Computed values

Q: What does PBE+D3(BJ) give for α-SnO (+1.2% isotropic strain within the (001) plane)?
A: The volume is 18 Å³ per atom.
In experiments on unstrained SnO (P4/nmm), the volume is 17.48 Å³/atom (diffraction).

Task: estimate the r2SCAN result for PdAu (#221).
Answer: density of states within about 0.2 eV of the Fermi level 0.601 states/eV per atom